formula  space group  case  functional  remark  result  experimental value
WMoS3Te  P3m1, No. 156  Sb_{W} defect, substitution level 1/4  B3LYP  doubtful: the k-mesh, or the interpolation on it, may be too coarse  computed maximum bandgap in the neighbourhood of the Fermi energy 0.595 eV; computed energy separation between the highest filled and lowest empty states 0.595 eV; total spin magnetic moment of the cell 0.999 Bohr magnetons; maximum site-projected spin moment 0.138 Bohr magnetons  -
hafnium titanate  P2/c, No. 13  -  PBE  -  average ε∞ 5.219; n_avg (long-wavelength limit, mean over directions) 2.284  HfTiO4 (orthorhombic, Pbcn): refractive index 2.2 (film, at 550 nm, annealed, XPS Hf:Ti 0.38:0.62)
BaPbS2O6  P21/m, No. 11  -  PBEsol  -  volumetric mass density 5.452 g/cc; average nearest-neighbor distance 1.752 Å; lattice parameter a 6.930 Å; lattice parameter b 5.486 Å; unit-cell edge length c 8.088 Å; conventional-cell β 91.16 degrees  -
TiCu2Al  P4mm  (110) surface, 4.1 Å film  PBEsol  -  vacuum work function 4.10 eV  -
MoSSe  P3m1, No. 156  two-dimensional crystal, 3-layer stack  rVV10  doubtful  CBM depth below vacuum 4.05 eV  -
Al3GaO6  Cm, No. 8  V_{O}^0 defect (site 2 of 6), 30-atom host supercell  HSEsol  -  computed maximum bandgap in the neighbourhood of the Fermi energy 4.167 eV; computed energy separation between the highest filled and lowest empty states 4.167 eV  Al3GaO6 (alloy, R-3c): band gap 7.88 eV (film, XPS energy-loss onset)
GeSi9C2  Pm, No. 6  Cu_{i}^0 defect, 24-atom host supercell  PBEsol  -  average DOS within approximately ±0.4 eV of the Fermi level 0.150 states/eV per atom  -
GaSe  -  neutral Se vacancy in a sheet, 36-atom cell, Se-rich  MACE-MPA-0+D3(BJ) (machine-learned potential)  -  formation enthalpy 2.64 eV  -
ScTiN2  Pmmn, No. 59  (010) surface, slab thickness = 6.6 Å  LDA  -  vacuum work function 3.06 eV  -
Nb4As3P  C2, No. 5  Se_{As} defect (site 2 of 2), substitution level 1/12  r²SCAN  -  substitution energy -0.03 eV  -
zinc-blende gallium(III) phosphide  -  (110) surface, slab thickness = 21.1 Å  r²SCAN  -  CBM depth below vacuum 4.24 eV  electron affinity 3.74 eV ((110) face, photoemission ionisation energy less the band gap)
CdNi2O4  Fd-3m, No. 227  -  MACE-MPA-0 (machine-learned potential)  -  elastic constant C11 174.2 GPa; elastic constant C12 174.1 GPa; elastic constant C44 82.64 GPa; highest Γ-point phonon frequency of the simulation cell 582.9 1/cm  -
BiSb3S3Te3  Cm, No. 8  -  r2SCAN+D3(BJ)  doubtful: the gap is so narrow that the bands may be inverted  orientationally averaged effective hole mass (harmonic average) 0.149 m₀  -
Ca2PbO4  Pbam  -  r²SCAN  -  ΔHf -2.40 eV/atom  -
Ga5SbP3As  P1, No. 1  -  optB88-vdW  -  effective mass of electrons 0.04 m₀  -
Pd  Fm-3m  neutral Pd interstitial, 27-atom cell, from the pure elements  GFN1-xTB (tight binding)  -  formation enthalpy 3.55 eV  -
δ-iron(II) selenide  -  As_{Se} defect, 6.25% As doping  PBE  -  average DOS within approximately ±0.4 eV of the Fermi level 1.112 states/eV per atom; spin polarization ratio near the Fermi energy -43.66 %; total spin magnetic moment of the cell 36.68 Bohr magnetons; maximum site-projected spin moment 2.413 Bohr magnetons  -
Cu3In2AlO6  C2/m, No. 12  -  PBE  doubtful  orientationally averaged effective hole mass (harmonic average) 3.176 m₀  -
CoPtNi  P3m1, No. 156  -  PET-OMat-S (machine-learned potential)  -  lowest optical phonon frequency at Γ (imaginary shown as negative) 88.42 1/cm  -
CrB-type CaSi  Cmcm  (001) surface, 9.7 Å film  PBE  doubtful: it includes the strain energy of another functional's geometry  surface formation energy 0.76 J/m²  -
BAlNP  Pmc21, No. 26  -  PBEsol  -  ΔHf -0.63 eV/atom  -
α-germanium monotelluride  -  (11-20) surface, slab thickness = 10.4 Å  PBEsol  -  average nearest-neighbor distance 2.720 Å; extent of the slab's atomic coordinates along the surface normal 8.231 Å; minimum atomic pair distance r_min 2.632 Å  -
FeB-type zirconium monosilicide  -  Nb_{Zr} defect, 12.5% Nb-doped, under -0.75% (010) epitaxial strain  PBE  -  lattice parameter a 6.965 Å; lattice parameter b 3.790 Å; unit-cell edge length c 5.282 Å; average nearest-neighbor distance at the 7-coordinate dopant site 2.748 Å; volume change per atom -0.830 %  -
MnP-type tungsten phosphide  -  (100) surface, slab thickness = 14.2 Å  PBEsol  doubtful: it includes the strain energy of another functional's geometry  surface formation energy 2.52 J/m²  -
Bi3SbSe2Te4  Cm, No. 8  -  SevenNet-0+D3(BJ) (machine-learned potential)  -  lowest optical phonon frequency at Γ (imaginary shown as negative) 28.83 1/cm  -
In6Ga6TeS2Se9  P31m, No. 157  Bi_{Se} defect (site 1 of 4), substitution level 1/9  PBE+D3(BJ)  -  substitution energy 2.11 eV  -
Hf5CN4  I4/m, No. 87  (001) surface, slab thickness = 9.1 Å  PBE  -  average DOS within approximately ±0.2 eV of the Fermi level 0.284 states/eV per atom  -
HfZrSe2Te2  P2/m, No. 10  two-dimensional crystal, 2-layer stack  rev-vdW-DF2  -  vacuum work function 5.15 eV  -
bismuth  Im-3m, No. 229  -  revPBE  doubtful  average DOS within approximately ±0.4 eV of the Fermi level 0.612 states/eV per atom  -
Ca2AuAgSb4  P-4m2  neutral Ca-on-Sb antisite (site 1 of 3), 32-atom cell, from the pure elements  r²SCAN  -  formation enthalpy -0.78 eV  -
Ba2LaCu2TlO7  Pmm2  neutral O vacancy (site 1 of 4), 26-atom cell  PBEsol  -  average DOS within approximately ±0.4 eV of the Fermi level 0.130 states/eV per atom  -
cadmium metastannate  R32, No. 155  Sn_{Cd}^0 defect, 30-atom host supercell  PBEsol  -  average outward relaxation of the first-neighbor shell around the defect -0.135 Å; maximum displacement of a host atom from its unrelaxed position 0.251 Å  -